GGA-PBEsol run on Bi2Sr2O5 (Pnma, orthorhombic) finished: mean atomic volume = 19 Å^3/atom
rVV10 run on β-NaFeO2-type GaLiS2 finished: mean atomic volume = 20 Å^3/atom [measured: volume = 20.01 Å³/atom (diffraction)]
LAK run on zinc-blende InP (F-43m) finished: unit cell dimension a = 5.982 angstrom [measured: a = 5.87 Å (cubic, single crystal)]
optB88-vdW run on antifluorite Na2Se finished: ΔHf = -1.2 eV atom⁻¹ [measured: formation enthalpy = -341.4 kJ/mol (298 K)]